Calculated properties

Crystal, Space group, Case, Method, Remark, Result, experiment
monoclinic PbSn5Se6, "C2/m, No. 12", +1.2% shear strain between [001] and [010], PBEsol, -, E(ε) − E(0) 0.405 meV per atom; τ 0.406 GPa, -
cubic BeCd3S4, "P-43m, No. 215", +1% biaxial strain in the (001) plane, HSE06, -, theoretical band gap 2.7 eV, -
triclinic PtTeClF, "P-1, No. 2", -, r²SCAN+rVV10, -, ΔHf -1.0 eV per atom, -
orthorhombic MgYGaO4, "Imma, No. 74", -, PBEsol, -, theoretical band gap 2.5 eV, -
rhombohedral SrCaZrPbO6, "R3, No. 146", -, MS-PBEl, -, ΔHf -2.5 eV per atom, -
orthorhombic Sn2AlNbO6, "Pmm2, No. 25", -, MACE-MPA-0 (machine-learned potential), -, volume 14 Å3/atom, -
orthorhombic Ga2AlNP2, "Imm2, No. 44", -, N12, -, ΔHf -0.4 eV per atom, -
trigonal In2Ga2S3Se, "P3m1, No. 156", at 3 GPa, r2SCAN, -, "theoretical direct gap Eg,dir 1.433 eV", -
tetragonal Ti4Cu, "I4/m, No. 87", -, r²SCAN+rVV10, -, ΔHf 0.0 eV per atom, -
tetragonal La4Ga2N, "I4/mmm, No. 139", -, PET-MAD-S 1.6 (machine-learned potential), without LO-TO splitting, highest optical phonon frequency at Γ 253 cm-1, -
orthorhombic SnS2, "Pbcn, No. 60", -, MACE-MPA-0 (machine-learned potential), -, lowest zone-center optical phonon frequency (negative if imaginary) 38.89 cm-1, -
tetragonal K4H3F, "I4/mmm, No. 139", at 6 GPa, r²SCAN+D3(BJ), -, lowest zone-center optical phonon frequency (negative if imaginary) 66.51 cm-1; ε∞ (isotropic average) 2.556; mean long-wavelength refractive index 1.599; ne − no -0.006, -
orthorhombic perovskite BaTiO3, -, +1.5% shear strain between [010] and [001], r2SCAN, without LO-TO splitting, highest optical phonon frequency at Γ 547 cm-1, unstrained BaTiO3 (Amm2): highest zone-centre phonon = 532 cm⁻¹ (Raman scattering)
rhombohedral KLi2P, "R3m, No. 160", -, BLYP, -, volume 25 Å3/atom, -
trigonal ScGe2GaSe5, "P3m1, No. 156", -, r²SCAN+rVV10, without LO-TO splitting, highest optical phonon frequency at Γ 294 cm-1, -
rhombohedral Li2AgBiBr6, "R3, No. 146", on the lattice of Li2AgBiCl6, r2SCAN, -, lowest zone-center optical phonon frequency (negative if imaginary) 36.94 cm-1; ε∞ (isotropic average) 4.904; mean long-wavelength refractive index 2.215; ne − no -0.067, -
rhombohedral KClF2, "R-3m, No. 166", -, r2SCAN, -, a-axis lattice constant 4.339 Å; c-axis length 16.82 Å; ρ 2.044 g/cc; average nearest-neighbour interatomic distance 2.073 Å, -
monoclinic SrCa3Au4As4, "C2/m, No. 12", -, SevenNet-l3i5 (machine-learned potential), -, Voigt–Reuss–Hill shear modulus 18.53 GPa; VRH-averaged elastic modulus E 49.91 GPa; highest Γ-point phonon frequency of the simulation cell 190.1 cm-1; Poisson's ratio from the Hill-averaged bulk and shear moduli 0.347; isotropic aggregate VP 3.232 km s⁻¹; aggregate shear-wave velocity VS 1.565 km s⁻¹, -
cubic K2HfRuO6, "Fm-3m, No. 225", on the lattice of K2NbRuO6, LDA, -, density of states within about 0.2 eV of the Fermi energy 0.467 states/eV per atom, -
triclinic ZrTaW8, "P-1, No. 2", -, EAM (force field), -, lowest zone-center optical phonon frequency (negative if imaginary) 105.3 cm-1, -
ScReNi4, F-43m, -, HSE06, -, magnetic moment 0.7 Bohr magnetons per atom, -
tetragonal ScGa2AlN4, "P-4m2, No. 115", -3% biaxial strain in the (110) plane, PBEsol, -, volume 12 Å3/atom, -
trigonal TiMoGeC3, "P3m1, No. 156", -0.8% biaxial strain in the (0001) plane, r2SCAN, without LO-TO splitting, highest optical phonon frequency at Γ 778 cm-1, -
Ba2BiTaO6, R-3, +1% biaxial strain in the (10-10) plane, PET-OMat-S (machine-learned potential), -, E(ε) − E(0) -0.174 meV per atom; mean in-plane stress σ∥ (positive = tensile) 1.006 GPa, -
tetragonal Ag2ZnI4, "P-42m, No. 111", -, GFN1-xTB (tight binding), -, volume 37 Å3/atom, -
tetragonal TaTi3C2N2, "P4/mmm, No. 123", on the lattice of HfTi3C2N2, r2SCAN, -, theoretical band gap 0.0 eV, -
monoclinic Al4Sb3N, "Cm, No. 8", -, HSE06, -, theoretical band gap 0.0 eV, -
MgAl2B6, P6/mmm, -, HSE12s+SOC, -, volume 9 Å3/atom, -
wurtzite CdS, -, -, r2SCAN, -, "isotropic average of the lattice thermal conductivity tensor at 300 K 14.74 W m⁻¹ K⁻¹; phonon thermal conductivity perpendicular to the c-axis at 300 K 14.59 W m⁻¹ K⁻¹; lattice thermal conductivity parallel to c (300 K) 15.02 W m⁻¹ K⁻¹; mean phonon thermal conductivity κph at 300 K, excluding phonon-isotope scattering 15.52 W m⁻¹ K⁻¹", "thermal conductivity = 15.91 W/(m K) (298 K), thermal conductivity = 14 W/(m K) (greenockite, in the basal plane), thermal conductivity = 20 W/(m K) (along c, 300 K)"
trigonal TiTa2V3C3, "P3m1, No. 156", -, r2SCAN, -, a-axis lattice constant 2.992 Å; c-axis length 14.16 Å; ρ 9.055 g/cc; average nearest-neighbour interatomic distance 2.079 Å, -
cubic V, "Im-3m, No. 229", -0.75% uniaxial strain along [111], BLYP, -, c-axis resistivity–mean free path product 3.525 10⁻¹⁶ Ω m²; E(ε) − E(0) 0.035 meV per atom; uniaxial stress σ (positive in tension) -0.262 GPa, -
monoclinic ZrSn2S4Se2, "Cm, No. 8", -0.75% biaxial strain in the (010) plane, rVV10, -, E(ε) − E(0) 0.618 meV per atom; mean in-plane stress σ∥ (positive = tensile) -0.536 GPa, -